{"formula": "Ba3IrMn2O9", "sg": "R3m", "case": "-3% biaxial strain in the (0001) plane", "xc": "DFT-PBEsol", "remark": "doubtful", "density of electronic states g(E) within roughly 0.4 eV on either side of the Fermi level [states/eV per atom]": 0.304, "spin polarization near EF [%]": -40.00, "elastic strain energy [meV per atom]": 20.67}
{"formula": "CuO", "sg": "Cmce", "xc": "DFT (LDA)", "density of electronic states g(E) within roughly 0.4 eV on either side of the Fermi level [states/eV per atom]": 0.775}
{"formula": "HfZr2NbO8", "sg": "I-42m", "xc": "optB88-vdW", "remark": "doubtful", "density of electronic states g(E) within roughly 0.4 eV on either side of the Fermi level [states/eV per atom]": 0.336}
{"formula": "Nb4Al3C6", "sg": "P63/mmc", "xc": "DFT-PBEsol", "density of electronic states g(E) within roughly 0.4 eV on either side of the Fermi level [states/eV per atom]": 0.212}
{"formula": "Hf2S2SeTe", "sg": "Pm", "case": "-1% uniaxial strain parallel to [010]", "xc": "PBE+D3(BJ)", "remark": "doubtful: the average over energy may be far from the value at the Fermi level itself, and can even change the other way", "density of electronic states g(E) within roughly 0.4 eV on either side of the Fermi level [states/eV per atom]": 0.331}
{"formula": "V12AlSn3", "sg": "Pmmm", "case": "+2.25% biaxial strain in the (100) plane", "xc": "DFT (r2SCAN)", "density of electronic states g(E) within roughly 0.4 eV on either side of the Fermi level [states/eV per atom]": 1.127, "mean in-plane stress σ∥ (positive = tensile) [GPa]": 4.757}
{"formula": "Ta4NbW3C4", "sg": "Pm", "xc": "r2SCAN+rVV10", "density of electronic states g(E) within roughly 0.4 eV on either side of the Fermi level [states/eV per atom]": 0.351}
{"formula": "ditantalum carbide", "sg": "Pbcn", "case": "using the Mo2C cell parameters", "xc": "DFT-PBEsol", "density of electronic states g(E) within roughly 0.4 eV on either side of the Fermi level [states/eV per atom]": 0.336}
{"formula": "Ta2Nb2VMoN6", "sg": "P-6", "case": "+3% strain along [0001], no Poisson relaxation", "xc": "DFT (r2SCAN)", "density of electronic states g(E) within roughly 0.4 eV on either side of the Fermi level [states/eV per atom]": 0.356, "elastic strain energy [meV per atom]": 17.64, "uniaxial normal stress (compression negative) [GPa]": 16.68}
{"formula": "ZrTaNb4N6", "sg": "C2/m", "case": "(100) in-plane biaxial strain of +2%", "xc": "DFT-PBEsol", "density of electronic states g(E) within roughly 0.4 eV on either side of the Fermi level [states/eV per atom]": 0.332, "elastic strain energy [meV per atom]": 12.10, "mean in-plane stress σ∥ (positive = tensile) [GPa]": 9.017}
{"formula": "rock-salt lanthanum monosulphide", "sg": "Fm-3m", "xc": "r2SCAN+rVV10", "density of electronic states g(E) within roughly 0.4 eV on either side of the Fermi level [states/eV per atom]": 0.506}
{"formula": "ordered Ni2Si0.25Ge0.75", "sg": "P-6m2", "case": "under 4 GPa", "xc": "DFT (r2SCAN)", "density of electronic states g(E) within roughly 0.4 eV on either side of the Fermi level [states/eV per atom]": 0.500}
{"formula": "NbTiSi4", "sg": "C2/m", "case": "(001)-plane biaxial strain: +1.5%, cell clamped out of plane", "xc": "rSCAN", "density of electronic states g(E) within roughly 0.4 eV on either side of the Fermi level [states/eV per atom]": 0.394}
{"formula": "TiOs2", "sg": "P63/mmc", "case": "using the ZrOs2 cell parameters", "xc": "DFT (r2SCAN)", "density of electronic states g(E) within roughly 0.4 eV on either side of the Fermi level [states/eV per atom]": 1.055}
{"formula": "Zr3V2S2Se8", "sg": "P3m1", "xc": "PBE+D3(BJ)", "density of electronic states g(E) within roughly 0.4 eV on either side of the Fermi level [states/eV per atom]": 0.428, "spin polarization near EF [%]": 58.56, "largest atomic spin magnetic moment [μB]": 1.217}
{"formula": "C14 ErMg2", "experimental value": "ordered moment = 7.6 μB (for Er, 3.7 K, neutron powder diffraction)", "xc": "WC", "density of electronic states g(E) within roughly 0.4 eV on either side of the Fermi level [states/eV per atom]": 3.831, "spin polarization near EF [%]": -79.86, "largest atomic spin magnetic moment [μB]": 2.356}
{"formula": "CaHfAu8Sb4", "sg": "C2/m", "xc": "rSCAN", "density of electronic states g(E) within roughly 0.4 eV on either side of the Fermi level [states/eV per atom]": 0.342}
{"formula": "Ta3Mo2CrN6", "sg": "P3m1", "case": "-0.5% biaxial strain in the (0001) plane", "xc": "DFT (r2SCAN)", "density of electronic states g(E) within roughly 0.4 eV on either side of the Fermi level [states/eV per atom]": 0.413}
{"formula": "Zr5NbN6", "sg": "P-3m1", "case": "on the lattice of Ti5NbN6", "xc": "PBE+SOC", "density of electronic states g(E) within roughly 0.4 eV on either side of the Fermi level [states/eV per atom]": 0.283}
{"formula": "Na8IrPtO8", "sg": "P4/m", "case": "+1.2% uniaxial strain parallel to [110]", "xc": "DFT-PBEsol", "remark": "doubtful: a missing or small moment may come from starting with too little spin, or none", "density of electronic states g(E) within roughly 0.4 eV on either side of the Fermi level [states/eV per atom]": 0.769}
{"formula": "Ti2NbCN2", "sg": "Amm2", "xc": "DFT (r2SCAN)", "density of electronic states g(E) within roughly 0.4 eV on either side of the Fermi level [states/eV per atom]": 0.368}
{"formula": "Mg2Pt", "sg": "P6222", "xc": "DFT (r2SCAN)", "density of electronic states g(E) within roughly 0.4 eV on either side of the Fermi level [states/eV per atom]": 0.331}
{"formula": "Co3Ni3Sn4S4", "sg": "Cm", "xc": "DFT-PBE", "density of electronic states g(E) within roughly 0.4 eV on either side of the Fermi level [states/eV per atom]": 0.628}
{"formula": "palladium disulfide", "sg": "Pa-3", "case": "using the PdSe2 cell parameters", "xc": "DFT-PBEsol", "density of electronic states g(E) within roughly 0.4 eV on either side of the Fermi level [states/eV per atom]": 0.608, "c11 [GPa]": -0.38, "c12 [GPa]": 67.14, "c44 [GPa]": 29.43}